Calculated properties

| crystal | space group | case | measured | functional | V/N [Å³ per atom] |
|---|---|---|---|---|---|
| gray tin (Sn) | - | -0.8% uniaxial strain along [110] | unstrained Sn (Fd-3m): volume = 34.19 Å³/atom (diffraction) | GFN1-xTB (tight binding) | 34 |
| zircon-type LuPO4 | - | - | volume = 11.44 Å³/atom (298 K, diffraction) | DFT-PBE | 12 |
| zinc-blende AlP | F-43m | -0.5% biaxial strain in the (001) plane | - | revPBE+D3 | 20 |
| Li | Fm-3m | - | volume = 21.35 Å³/atom (diffraction) | DFT (r2SCAN) | 21 |
| 2H-SnS2 | P-3m1 | - | - | r2SCAN+D3(BJ) | 23 |
| NiAsSe | P2_13 | - | volume = 16.66 Å³/atom (diffraction) | PET-OMAD-S (machine-learned potential) | 16 |
| HfZrCSi | P4/mmm | - | - | DFT (r2SCAN) | 16 |
| δ-Pd2Al3 | P-3m1 | - | - | PET-OMat-S (machine-learned potential) | 16 |